GeSnO3 (Pm-3m) | TM | volume per atom 13.1 Å³/atom
wadsleyite-type Zn<sub>2</sub>SiO<sub>4</sub>, biaxially strained by +3% in the (001) plane | rigid-ion Morse (force field) | volume per atom 9.9 Å³/atom; vs measured: unstrained Zn2SiO4 (Imma): volume = 9.90 Å³/atom (diffraction)
RuAl<sub>2</sub> (I4/mmm) | r2SCAN | volume per atom 13.7 Å³/atom
AgCd2AlSe4 (P1), P1 order with 54% unlike pairs | PBEsol | volume per atom 26.2 Å³/atom